Calculated properties

Calculations on Cr2Ga2S5 (P63/mmc) with PET-OMat-S (machine-learned potential) (remark: doubtful: it includes the strain energy of another functional's geometry) yield an E_f of -0.6 eV per atom.
With PET-OMAD-S (machine-learned potential), we obtain for TiW₂TaSi₄ (No. 25) a VRH shear modulus G of 57.11 GPa, a Young's modulus (Voigt–Reuss–Hill average) of 156.0 GPa, a Poisson's ratio (Voigt–Reuss–Hill average) of 0.365, a speed of sound (longitudinal, polycrystalline) of 5.192 km s⁻¹, a S-wave velocity of the polycrystalline material of 2.390 km s⁻¹ and a Debye characteristic temperature from elastic data of 327.2 K.
Calculations on Nb₃Mn₅Co₃Zn (No. 156) with PET-OMat-S (machine-learned potential) yield a mean atomic volume of 13 Å³ per atom.
With PET-OMAD-S (machine-learned potential), we obtain for W₃Pd₂ (No. 139) ((110) biaxial strain, ε = +2%) a strain energy Es of 2.499 meV per atom and a mean in-plane stress (negative in compression) of 1.006 GPa.
With PBEsol, we obtain for Ti₂V₂C₃N (No. 166) (remark: without LO-TO splitting) a maximum zone-center phonon frequency (no LO-TO splitting) of 725 1/cm.
With rVV10, we obtain for C₆H₇FO₃ (No. 1) (remark: doubtful) an orientationally averaged effective hole mass (harmonic average) of 5.879 m₀.
Calculations on InAl3PAs3 (Pmm2) with BEEF-vdW yield a VRH shear modulus G of 37.11 GPa, a Young's modulus (Voigt–Reuss–Hill average) of 93.50 GPa, a Poisson's ratio (Voigt–Reuss–Hill average) of 0.260, a Vickers hardness predicted by an empirical model of 5.603 GPa and a speed of sound (longitudinal, polycrystalline) of 5.450 km s⁻¹.
With HSE06+D3, we obtain for C8H6Te2 (P21/c) a calculated smallest valence-to-conduction band gap at the same k-point of 2.848 eV.
With HSE06, we obtain for TaCr2 (Fd-3m) a mean atomic volume of 13 Å³ per atom. Experiment gives TaCr2 (P63/mmc) a volume of 14.11 Å³/atom (diffraction).
Calculations on TaNbC2 (C2/m) (C2/m order) with r2SCAN yield an E_f of -0.7 eV per atom.
With HSE06, we obtain for BaAu₂SiS₃Se (No. 1) a calculated smallest valence-to-conduction band gap at the same k-point of 2.265 eV and a median photon energy of the optical transitions of 6.336 eV.
Calculations on Ba₂VInAl₂S₈ (No. 111) with r2SCAN yield an E_f of -1.6 eV per atom.
Calculations on ordered Sr₀.₅Ca₀.₅Se₂ (No. 65) with HSE06 (remark: doubtful: it includes the strain energy of another functional's geometry) yield a relative energy vs. C2/m ordering of -3.628 meV per atom.
Calculations on zincblende magnesium telluride (at 1.5 gigapascals) with B3PW91 yield a calculated energy gap of 3.8 eV. In experiments on MgTe (zincblende, F-43m) at ambient pressure, the band gap is 3.4 eV (direct, low temperature).
Calculations on TiSe₂ (titanium diselenide) (No. 60) (lattice parameters set to PbSe₂ values) with HSE06 yield a calculated smallest valence-to-conduction band gap at the same k-point of 1.287 eV and a median photon energy of the optical transitions of 3.017 eV. When TiSe2 (P-3c1) is measured, the band gap is 0.11 eV (film, 2 layers, 10 K, ARPES).
Calculations on AsTe (Fm-3m) with LDA yield a density of states within about 0.2 eV of the Fermi energy of 0.523 states/eV per atom and a Fermi-surface average of vF of 15.36 10⁵ m/s.
Calculations on UAg₂Si₂ (No. 139) with PBEsol yield a mean atomic volume of 18 Å³ per atom.
With r2SCAN, we obtain for Au3Ge (I4/mmm) a density of states within about 0.2 eV of the Fermi energy of 0.255 states/eV per atom, a Fermi-surface average of vF of 9.465 10⁵ m/s and a total energy with respect to the Pmmn structure of 13.81 meV per atom.
With PBEsol, we obtain for Ta₃Nb₄Co₆ (No. 166) ((0001) biaxial strain, ε = +0.75%) a mean atomic volume of 14 Å³ per atom.
Calculations on LuIn₃C₃ (No. 194) with r2SCAN yield a c13 of 56.47 GPa, a c33 of 188.3 GPa, a c44 of 77.47 GPa, a Poisson's ratio (Voigt–Reuss–Hill average) of 0.229, a speed of sound (longitudinal, polycrystalline) of 5.313 km s⁻¹ and a S-wave velocity of the polycrystalline material of 3.148 km s⁻¹.
With HSE06, we obtain for La₂NiGaO₆ (No. 12) (↑↓↑↓ spin stacking of (110) planes) a magnetic moment of 0.0 μ_B/atom.
With HSE06, we obtain for ZrPtNi₃Pd (No. 8) (Cm-ordered, unlike-pair fraction 42%) (remark: doubtful: it includes the strain energy of another functional's geometry) an E_f of -0.5 eV per atom.
Calculations on Mo3IrN (Pm-3m) with PET-OMat-S (machine-learned potential) yield an E_f of -0.3 eV per atom.
Calculations on Sr2Zn4GeSi3 (P-4m2) (-1% biaxial strain in the (001) plane) with rSCAN yield a density of states within about 0.2 eV of the Fermi energy of 0.181 states/eV per atom.